{"compound": "rock-salt ZnO", "space_group": "Fm-3m", "system": "(001) surface, 6.4 Å film", "experiment": "ZnO (P63mc): electron affinity = 4.2 eV (approximate value)", "method": "WC", "electron affinity (EA) [eV]": 4.4}
{"compound": "TiCoSi", "space_group": "P31m, trigonal", "system": "Bi-for-Si substitution (Bi_Si) (next to 3 Co and 6 Ti), 1 out of 9", "method": "DFT (PBE)", "DOS within ~0.4 eV of EF [states/eV per atom]": 0.777}
{"compound": "MoP2 (molybdenum diphosphide)", "space_group": "Cmc2_1, orthorhombic", "system": "(010) face, 16.8 Å thick", "method": "DFT (PBE)", "average nearest-neighbor distance [angstrom]": 2.280, "slab thickness d between the centres of the outermost atoms [angstrom]": 15.74, "minimum interatomic distance [angstrom]": 2.161}
{"compound": "orthorhombic iron tetraboride", "system": "P-for-B substitution (P_B) (6-fold site), 6.25% P doping", "method": "DFT (LDA)", "DOS within ~0.4 eV of EF [states/eV per atom]": 0.426}
{"compound": "TiNb4AlC2(11-20)", "space_group": "P-6m2, hexagonal", "system": "6.1 Å thick", "method": "vdW-DF-cx", "calculated bandgap [eV]": 0.0}
{"compound": "MgZnF4", "space_group": "Cmmm, orthorhombic", "method": "SevenNet-l3i5 (machine-learned potential)", "remark": "without LO-TO splitting", "maximum zone-center phonon frequency (no LO-TO splitting) [cm^-1]": 489}
{"compound": "hexagonal InGaO3", "space_group": "P6_3/mmc, hexagonal", "system": "Sn-for-In substitution (Sn_In), 1 out of 6", "method": "PBE+D3", "remark": "doubtful: it includes the strain energy of another functional's geometry", "energy of substitution [eV]": 0.7}
{"compound": "BiSb3", "space_group": "R3m, rhombohedral", "method": "PET-MAD-S 1.6 (machine-learned potential)", "remark": "doubtful: it relaxed to a cell whose proportions differ from the given one's by over 8%", "cell volume per atom [A^3/atom]": 33}
{"compound": "Zr2GeSiO8", "space_group": "I-4", "method": "DFT (PBEsol)", "cell volume per atom [A^3/atom]": 10}
{"compound": "Ge5Sn", "space_group": "P3m1, trigonal", "system": "neutral vacancy on the Ge sublattice (V_Ge) (site 4 of 5), 24-atom supercell", "method": "PW91", "DOS within ~0.4 eV of EF [states/eV per atom]": 0.243}
{"compound": "Cd3HgSeTe3", "space_group": "Cm, monoclinic", "method": "DFT (r2SCAN)", "cell volume per atom [A^3/atom]": 34}
{"compound": "Ga2NP", "space_group": "P3m1, trigonal", "system": "S-for-N substitution (S_N) (site 1 of 2), 1 out of 8", "method": "MACE-MPA-0 (machine-learned potential)", "energy of substitution [eV]": -0.6}
{"compound": "AlBN2(010)", "space_group": "Pmc2_1, orthorhombic", "system": "15.0 Å thick", "method": "hybrid DFT (HSE06)", "calculated min. direct gap [eV]": 3.189}
{"compound": "corundum-type In2O3", "space_group": "R-3c", "system": "(10-11) surface, 9.2 Å film", "experiment": "In2O3 (Ia-3): ionisation energy = 8.15 eV", "method": "HSE06@PBE", "IP [eV]": 8.0}
{"compound": "Sc2YInO6", "space_group": "R3, rhombohedral", "system": "neutral Sc interstitial (Sc_i), 40-atom cell, chemical potentials of the pure elements", "method": "DFT (r2SCAN)", "remark": "doubtful: it includes the strain energy of another functional's geometry", "E_form [eV]": 1.8}
{"compound": "Ruddlesden-Popper Ba2ZrO4(001)", "space_group": "I4/mmm, tetragonal", "system": "6.7 Å thick", "method": "rigid-ion Morse (force field)", "surface formation energy [J/m2]": 0.6}
{"compound": "CoNi2Si6(100)", "space_group": "Immm, orthorhombic", "system": "3.8 Å thick", "method": "DFT (PBE)", "work function [eV]": 4.6}
{"compound": "ZnGeN2 (zinc germanium nitride)", "space_group": "R3m, rhombohedral", "system": "neutral vacancy on the N sublattice (V_N) (next to 3 Ge and 1 Zn), 28-atom supercell", "method": "DFT (PBE)", "mean radial displacement of the defect's first coordination shell (positive outward) [angstrom]": -0.020, "maximum change in position of a host atom [angstrom]": 0.062}
{"compound": "CdMnS2(11-20)", "space_group": "R3m, rhombohedral", "system": "4.1 Å thick", "method": "DFT (PBE)", "remark": "not the ground state", "IP [eV]": 4.8}
{"compound": "CrB-type strontium monosilicide(001)", "space_group": "Cmcm, orthorhombic", "system": "6.1 Å thick", "method": "DFT (PBEsol)", "DOS within ~0.2 eV of EF [states/eV per atom]": 1.063}
{"compound": "KRbAu2(110)", "space_group": "Fm-3m, cubic", "system": "11.6 Å thick", "method": "DFT (PBE)", "IP [eV]": 3.4}
{"compound": "In2Ga2As3Sb(11-20)", "space_group": "R3m, rhombohedral", "system": "10.6 Å thick", "method": "DFT (r2SCAN)", "IP [eV]": 5.0}
{"compound": "WTe2 (tungsten telluride)", "system": "Sc-for-W substitution (Sc_W) in a sheet, 1 out of 12", "method": "RPBE", "remark": "doubtful", "net μ_spin per cell [Bohr magnetons]": 0.500, "maximum local spin moment [Bohr magnetons]": 0.050}
{"compound": "Ag3Au3Sn2", "space_group": "P-6m2, hexagonal", "method": "DFT (r2SCAN)", "cell length a [angstrom]": 6.076, "unit cell dimension c [angstrom]": 4.753}
{"compound": "wurtzite BN", "system": "Zn-on-B substitution, 1-in-18 replacement", "method": "DFT (LDA)", "remark": "doubtful", "net μ_spin per cell [Bohr magnetons]": 0.376, "maximum local spin moment [Bohr magnetons]": 0.076}
{"compound": "PtCoO2 delafossite(11-20)", "system": "7.0 Å thick", "method": "r2SCAN+rVV10", "remark": "doubtful: it includes the strain energy of another functional's geometry", "surface formation energy [J/m2]": 2.3}
{"compound": "Sb3As4P", "space_group": "R3m, rhombohedral", "method": "DFT (PBE)", "remark": "doubtful: it includes the strain energy of another functional's geometry", "E_mix (ref. AsP and SbAs, both R3m) [meV per atom]": 29.77}
{"compound": "W2MoSi6", "space_group": "C2/m", "system": "(001) surface, 17.9 Å film", "method": "DFT (r2SCAN)", "surface formation energy [J/m2]": 2.9}
{"compound": "ScGa3In2N6", "space_group": "Pm, monoclinic", "method": "RPBE", "electron effective mass m* [m₀]": 0.26}
{"compound": "In", "space_group": "Im-3m", "experiment": "In (I4/mmm): volume = 26.14 Å³/atom (diffraction)", "method": "DFT (PBE)", "cell volume per atom [A^3/atom]": 28}
{"compound": "AlGaSb2", "space_group": "C222, orthorhombic", "method": "DFT (r2SCAN)", "remark": "doubtful: it includes the strain energy of another functional's geometry", "heat of formation [eV/atom]": 0.1}
{"compound": "MgO", "space_group": "Fm-3m", "system": "(110) surface, 6.0 Å film", "experiment": "MgO (Fm-3m): electron affinity = 1.2 eV", "method": "PBE+D3", "electron affinity (EA) [eV]": 2.8}